Simulation summary

MgLa2Pd2 (P4/mbm, tetragonal) by SG4 → density of states N(E) averaged over approximately EF ± 0.4 eV 0.710 states/eV per atom
SrCuBi (P4/nmm, tetragonal) by HSE → density of states N(E) averaged over approximately EF ± 0.4 eV 0.073 states/eV per atom
La2Rh3CuGa4 (P-4m2, tetragonal), In on the Ga site (InGa) (site 2 of 3), 1 out of 16 by r²SCAN → density of states N(E) averaged over approximately EF ± 0.4 eV 0.652 states/eV per atom
Ba2IrNiO6 (Fm-3m, cubic) by GGA-PBEsol (remark: doubtful: the moment doesn't fit the electron count, so bands are partly filled on this k-mesh) → density of states N(E) averaged over approximately EF ± 0.4 eV 0.502 states/eV per atom, spin polarisation in the vicinity of the Fermi level 5.43 %, maximum atom-resolved spin moment 1.651 μB
YRh2NiB (P2/m, monoclinic), Ag on the Ni site (AgNi), 1 out of 6 by optB88-vdW → density of states N(E) averaged over approximately EF ± 0.4 eV 0.295 states/eV per atom
BaLa2Se3 (P-3m1), neutral Ba-on-La antisite, 24-atom cell by HSE → density of states N(E) averaged over approximately EF ± 0.4 eV 0.319 states/eV per atom
C54 TiSi2 (Fddd), Ce substituting for Ti, 1 in 12 by HSE → density of states N(E) averaged over approximately EF ± 0.4 eV 0.321 states/eV per atom
Y3AuZn2 (P4/mmm, tetragonal), neutral Zn-site vacancy (VZn), 24-atom supercell by mBEEF → density of states N(E) averaged over approximately EF ± 0.4 eV 0.716 states/eV per atom
Cu3AsS4 (P-43m, cubic) by HSE03 → density of states N(E) averaged over approximately EF ± 0.4 eV 0.189 states/eV per atom
Ba2ScHfO6 (Fm-3m) by BLYP → density of states N(E) averaged over approximately EF ± 0.4 eV 0.720 states/eV per atom
Ba3ScTa2O9 (P-3m1, trigonal) by GGA-PBEsol → density of states N(E) averaged over approximately EF ± 0.4 eV 0.188 states/eV per atom
In8N3Sb5 (Cm), neutral In vacancy (site 1 of 8), 48-atom cell by LDA → density of states N(E) averaged over approximately EF ± 0.4 eV 0.288 states/eV per atom
V5S8 (C2/m, monoclinic) by GGA-PBEsol → density of states N(E) averaged over approximately EF ± 0.4 eV 0.664 states/eV per atom, spin polarisation in the vicinity of the Fermi level 18.53 %, maximum atom-resolved spin moment 1.431 μB; vs expt.: ordered moment 1.5 μB (for V, neutron diffraction)
Ta8Pt (I4/mmm, tetragonal), neutral H interstitial (H_i), 27-atom supercell by GGA-PBEsol → density of states N(E) averaged over approximately EF ± 0.4 eV 0.747 states/eV per atom
ordered NbW0.5Mo0.5Se4 (P1, triclinic) by r²SCAN-L → density of states N(E) averaged over approximately EF ± 0.4 eV 0.520 states/eV per atom
La2O (P4/mmm, tetragonal) by r²SCAN → density of states N(E) averaged over approximately EF ± 0.4 eV 0.872 states/eV per atom
Sn5Ge3Si4 (Pm, monoclinic) by HSE → density of states N(E) averaged over approximately EF ± 0.4 eV 0.045 states/eV per atom
UNi2Sn (Fm-3m, cubic), neutral Sn-site vacancy (VSn), 32-atom supercell by r²SCAN → density of states N(E) averaged over approximately EF ± 0.4 eV 1.078 states/eV per atom, spin polarisation in the vicinity of the Fermi level 50.16 %, total magnetic moment per cell 15.71 μB, maximum atom-resolved spin moment 1.977 μB
HfTiP (P31m, trigonal), neutral P-site vacancy (VP) (next to 3 Hf and 6 Ti), 27-atom supercell by EV93 → density of states N(E) averaged over approximately EF ± 0.4 eV 0.608 states/eV per atom
NbRuCoAl (P4mm) by r²SCAN (remark: not the ground state) → density of states N(E) averaged over approximately EF ± 0.4 eV 0.457 states/eV per atom, spin polarisation in the vicinity of the Fermi level 37.14 %, maximum atom-resolved spin moment 1.709 μB
HfTiRh2Si2 (Pmn21) by HSE → density of states N(E) averaged over approximately EF ± 0.4 eV 0.517 states/eV per atom, Γ-point frequency of the computational cell's topmost phonon branch 406.1 cm^-1
BaPtZn (P6_3/mmc, hexagonal), neutral Ba-site vacancy (VBa) (site 2 of 2), 36-atom supercell by HSE → density of states N(E) averaged over approximately EF ± 0.4 eV 0.283 states/eV per atom
CoSn8 (P31m, trigonal) by vdW-DF → density of states N(E) averaged over approximately EF ± 0.4 eV 0.578 states/eV per atom
Ti3AlC (Pm-3m, cubic) by r²SCAN+D3(BJ) → density of states N(E) averaged over approximately EF ± 0.4 eV 0.630 states/eV per atom